* C22H4F8O2 (P-1, No. 2): PET-MAD-S 1.6+D3(BJ) (machine-learned potential) average volume per atom 11 Å³/atom [experimental value: volume = 11.08 Å³/atom (296 K, diffraction)]
* Zr2PtS6 (P-3m1): r2SCAN+D3(BJ) average volume per atom 21 Å³/atom
* ordered Ga0.75Al0.25As (Cm, No. 8): GFN1-xTB (tight binding) average volume per atom 23 Å³/atom
* HgSn2Mg2Te5 (Cm, No. 8): GGA-PBEsol average volume per atom 28 Å³/atom
* Al2Ti5V (R-3m, No. 166): MACE-MPA-0 (machine-learned potential) average volume per atom 16 Å³/atom
* YbAsO4 (I41/amd), +3% uniaxial strain along [001]: r²SCAN average volume per atom 13 Å³/atom [experimental value: unstrained YbAsO4 (I41/amd): volume = 12.64 Å³/atom (293 K, diffraction)]
* Ag2Se3 (R-3m, No. 166): rVV10 average volume per atom 22 Å³/atom
* Au5AgSb (P4/mmm): r²SCAN average volume per atom 20 Å³/atom
* TaU2 (I4/mmm, No. 139): GGA-PBEsol average volume per atom 19 Å³/atom
* CrFe5Al4 (P4/mmm), +1.5% uniaxial strain along [001]: GGA-PBEsol average volume per atom 11 Å³/atom
* AgK2Br7 (I4/mmm, No. 139): PET-OMat-S (machine-learned potential) average volume per atom 38 Å³/atom
* TiAl7 (Fm-3m), +2% biaxial strain in the (001) plane: EAM (force field) average volume per atom 17 Å³/atom